When Cd4SSe3 (space group Pmn21) is calculated with HSEsol, the calculated maximum gap around the Fermi energy is 1.547 eV and the calculated HOMO-LUMO energy gap ΔEHL is 1.547 eV. When iron-site cobalt (site 2 of 2) in LiFeO3 (space group P1) (1/6 substitution) is calculated with DFT-PBEsol (remark: not the ground state; doubtful: the moment doesn't fit the electron count, so bands are partly filled on this k-mesh), the calculated maximum gap around the Fermi energy is 0.229 eV and the calculated HOMO-LUMO energy gap ΔEHL is 0.000 eV. We ran hybrid DFT (HSE06) on Cu2ZnGeS3Te (space group Cm) and found that its calculated maximum gap around the Fermi energy is 1.214 eV and its calculated HOMO-LUMO energy gap ΔEHL is 1.214 eV. We ran hybrid DFT (HSE06) on a neutral vacant carbon site (site 1 of 3) in a sheet of CuB2C8N8 (19 atoms/cell) and found that its calculated maximum gap around the Fermi energy is 4.247 eV, its calculated HOMO-LUMO energy gap ΔEHL is 4.247 eV, its net spin magnetic moment per cell is 3 Bohr magnetons and its max. atomic spin moment ms is 1.162 Bohr magnetons. When K substituting for Ba in BaZrSiO5 (space group C2/c) (1 in 4) is calculated with hybrid DFT (HSE06), the calculated maximum gap around the Fermi energy is 5.050 eV, the calculated HOMO-LUMO energy gap ΔEHL is 0.000 eV, the net spin magnetic moment per cell is 1 Bohr magnetons and the max. atomic spin moment ms is 0.181 Bohr magnetons. When Te substituting for Ti in TiO2-II (space group Pbcn) (1 in 8) is calculated with DD-RSH-CAM, the calculated maximum gap around the Fermi energy is 3.022 eV and the calculated HOMO-LUMO energy gap ΔEHL is 3.022 eV. In the lab, TiO2 (Pbcn) shows an optical gap of 3.18 eV (nanostructure, roughly, taken as an indirect gap, at an unstated temperature, by EELS and diffuse reflectance, on a nanocrystalline powder). When CaSnO3 (space group Pnma) is calculated with r2SCAN+D3(BJ), the calculated maximum gap around the Fermi energy is 3.342 eV and the calculated HOMO-LUMO energy gap ΔEHL is 3.342 eV. In the lab, it shows an optical gap of 4.44 eV (perovskite). When CdSnO2 (space group Pm) is calculated with DFT (LDA), the calculated maximum gap around the Fermi energy is 0.353 eV and the calculated HOMO-LUMO energy gap ΔEHL is 0.353 eV. When a neutral vacant manganese site in Cs2MnF2Cl4 (space group I4/mmm) (36 atoms/cell) is calculated with DD-r2SCANH (remark: doubtful: the cell's symmetry or starting geometry may have kept it from a lower structure), the calculated maximum gap around the Fermi energy is 1.047 eV. When antimony-site vanadium in Sb2Se2Te (space group R-3m) (1/14 substitution) is calculated with hybrid DFT (HSE06), the calculated maximum gap around the Fermi energy is 0.626 eV, the calculated HOMO-LUMO energy gap ΔEHL is 0.072 eV, the net spin magnetic moment per cell is 2 Bohr magnetons and the max. atomic spin moment ms is 2.439 Bohr magnetons. We ran DFT (LDA) on neutral interstitial calcium in CaGeO3 (space group C2/c) (40 atoms/cell) and found that its calculated maximum gap around the Fermi energy is 2.514 eV and its calculated HOMO-LUMO energy gap ΔEHL is 2.514 eV. When germanium-site aluminum in BaB2GeO6 (space group R-3) (1/7 substitution) is calculated with hybrid DFT (HSE06), the calculated maximum gap around the Fermi energy is 5.328 eV, the calculated HOMO-LUMO energy gap ΔEHL is 0.483 eV, the net spin magnetic moment per cell is 1 Bohr magnetons and the max. atomic spin moment ms is 0.095 Bohr magnetons. When SrGd2O4 (space group Fd-3m) is calculated with hybrid DFT (HSE06), the calculated maximum gap around the Fermi energy is 4.863 eV, the calculated HOMO-LUMO energy gap ΔEHL is 4.863 eV and the max. atomic spin moment ms is 6.932 Bohr magnetons. Experiment gives SrGd2O4 (Pnma) an ordered moment of 6.8 μB (for Gd, 1.6 K, powder neutron diffraction). When TlAlI4 (space group P21/c) is calculated with DFT (r2SCAN), the calculated maximum gap around the Fermi energy is 3.903 eV and the calculated HOMO-LUMO energy gap ΔEHL is 3.903 eV. When As substituting for S (next to 1 Mo and 2 W) in a sheet of WMoS2Te2 (1 in 12) is calculated with hybrid DFT (HSE06), the calculated maximum gap around the Fermi energy is 0.824 eV, the net spin magnetic moment per cell is 1 Bohr magnetons and the max. atomic spin moment ms is 0.132 Bohr magnetons. When PbCdZn6Se8 (space group P-42m) is calculated with hybrid DFT (HSE06), the calculated maximum gap around the Fermi energy is 1.022 eV and the calculated HOMO-LUMO energy gap ΔEHL is 1.022 eV.